Computed values

RbLaMo2O8 in P4/nnc, No. 126, neutral oxygen vacancy (V_O), 24-atom simulation cell / HSE / calculated largest gap near E_F 2.942 eV / calculated E_LUMO − E_HOMO 2.446 eV
ZrSn2O6 in P-31m, No. 162 / HSE / calculated largest gap near E_F 5.015 eV / calculated E_LUMO − E_HOMO 5.015 eV
MgHg4Zn3S8 in P3m1, No. 156 / AM05 / calculated largest gap near E_F 0.488 eV / calculated E_LUMO − E_HOMO 0.488 eV
TlCu2InCl6 in R-3, No. 148, aluminum dopant on an indium site (Al_In), sublattice concentration 1/4 / DD-RSH-CAM / calculated largest gap near E_F 4.921 eV / calculated E_LUMO − E_HOMO 4.921 eV
BeZnGe2As4 in I-42m, No. 121 / HSE / calculated largest gap near E_F 0.514 eV / calculated E_LUMO − E_HOMO 0.514 eV
K2ThSnSe4 in P2/m, No. 10, neutral thorium antisite on the potassium site (Th_K) (site 2 of 2), 32-atom simulation cell / r2SCANh / calculated largest gap near E_F 0.947 eV / calculated E_LUMO − E_HOMO 0.000 eV
In2GaSe3 in C2/m, Cd substituting for In (next to 1 In and 3 Se), 1 in 12 / HSE06+D3(BJ) / calculated largest gap near E_F 1.456 eV / calculated E_LUMO − E_HOMO 0.000 eV
Mo2SSeTe2, two-dimensional crystal / r2SCAN+D3(BJ)-ATM / calculated largest gap near E_F 1.332 eV / calculated E_LUMO − E_HOMO 1.332 eV
Ni2SiO4 in Fd-3m, No. 227 / r2SCAN50 / calculated largest gap near E_F 9.184 eV / calculated E_LUMO − E_HOMO 9.184 eV / highest spin moment of any atom 1.806 μ_B [expt.: Ni2SiO4 (Pnma): ordered moment = 2.08 μB (for Ni, the larger of two sites' moments, at 2 K, by neutron diffraction, on a powder)]
Ca2MoN3 in P-1, No. 2, oxygen dopant on a nitrogen site (O_N) (site 2 of 3), sublattice concentration 1/18 / GGA-PBEsol / calculated largest gap near E_F 0.855 eV / calculated E_LUMO − E_HOMO 0.000 eV
Ti3SiO8 in Pm, neutral O vacancy (site 5 of 8), 24-atom cell / HSE / calculated largest gap near E_F 2.758 eV / calculated E_LUMO − E_HOMO 1.532 eV
BaN6 in P21/m, No. 11, arsenic dopant on a nitrogen site (As_N) (site 5 of 6), sublattice concentration 1/48 / DD-PBE0 / calculated largest gap near E_F 5.580 eV / calculated E_LUMO − E_HOMO 5.580 eV